Computed values

orthorhombic Al₂Te₂Se in Imm2, No. 44 by r2SCAN+rVV10 -> pressure derivative of the highest mode frequency 5.6 cm-1/GPa, −∂ln ν/∂ln V for the topmost phonon mode 0.40, minimum mode Grüneisen parameter for frequencies at or above 50 cm-1 -0.1, bulk modulus of elasticity 29 GPa
2H-gallium(II) sulfide by r2SCAN+rVV10 -> pressure derivative of the highest mode frequency 5.1 cm-1/GPa, −∂ln ν/∂ln V for the topmost phonon mode 0.38, minimum mode Grüneisen parameter for frequencies at or above 50 cm-1 -0.2, bulk modulus of elasticity 27 GPa; vs measured: bulk modulus 37 GPa
orthorhombic Ti₃O₃N₂ in Cmcm, No. 63 by r2SCAN -> pressure derivative of the highest mode frequency 4.9 cm-1/GPa, −∂ln ν/∂ln V for the topmost phonon mode 1.27, minimum mode Grüneisen parameter for frequencies at or above 50 cm-1 -2.0, bulk modulus of elasticity 195 GPa
Mg6Cu16Si7 in Fm-3m by r2SCAN -> pressure derivative of the highest mode frequency 5.4 cm-1/GPa, −∂ln ν/∂ln V for the topmost phonon mode 1.63, minimum mode Grüneisen parameter for frequencies at or above 50 cm-1 1.3, bulk modulus of elasticity 123 GPa
La3Ni2B2N3 in I4/mmm by r2SCAN -> pressure derivative of the highest mode frequency 3.4 cm-1/GPa, −∂ln ν/∂ln V for the topmost phonon mode 0.51, minimum mode Grüneisen parameter for frequencies at or above 50 cm-1 0.49, bulk modulus of elasticity 152 GPa
Sb2Te2Se in R3m by r2SCAN+rVV10 -> pressure derivative of the highest mode frequency 2.4 cm-1/GPa, −∂ln ν/∂ln V for the topmost phonon mode 0.40, minimum mode Grüneisen parameter for frequencies at or above 50 cm-1 0.2, bulk modulus of elasticity 31 GPa; vs measured: Sb2Te2Se (R-3m): bulk modulus 44 GPa (powder, high-pressure X-ray diffraction)
YB in Cmcm by r2SCAN+rVV10 -> pressure derivative of the highest mode frequency 10.6 cm-1/GPa, −∂ln ν/∂ln V for the topmost phonon mode 0.77, minimum mode Grüneisen parameter for frequencies at or above 50 cm-1 0.54, bulk modulus of elasticity 69 GPa
orthorhombic SmIr₂B₂ in Fddd, No. 70 by r2SCAN -> pressure derivative of the highest mode frequency 6.5 cm-1/GPa, −∂ln ν/∂ln V for the topmost phonon mode 1.61, minimum mode Grüneisen parameter for frequencies at or above 50 cm-1 0.56, bulk modulus of elasticity 207 GPa
tetragonal YbCoGa₅ in P4/mmm, No. 123 by r2SCAN -> pressure derivative of the highest mode frequency 5.3 cm-1/GPa, −∂ln ν/∂ln V for the topmost phonon mode 1.92, minimum mode Grüneisen parameter for frequencies at or above 50 cm-1 1.11, bulk modulus of elasticity 92 GPa
orthorhombic AgCrTiS₄ in I2₁2₁2₁, No. 24 by r2SCAN -> pressure derivative of the highest mode frequency 6.7 cm-1/GPa, −∂ln ν/∂ln V for the topmost phonon mode 1.46, minimum mode Grüneisen parameter for frequencies at or above 50 cm-1 -4.9, bulk modulus of elasticity 85 GPa
orthorhombic perovskite PZO in Pbam, No. 55 by r2SCAN -> pressure derivative of the highest mode frequency 5.7 cm-1/GPa, −∂ln ν/∂ln V for the topmost phonon mode 0.89, bulk modulus of elasticity 123 GPa; vs measured: bulk modulus 154 GPa (orthorhombic (I), K0' fixed at 4, Birch-Murnaghan fit, X-ray diffraction)
Mg3Ir in P63/mmc by r2SCAN -> pressure derivative of the highest mode frequency 5.7 cm-1/GPa, −∂ln ν/∂ln V for the topmost phonon mode 1.38, minimum mode Grüneisen parameter for frequencies at or above 50 cm-1 -0.1, bulk modulus of elasticity 83 GPa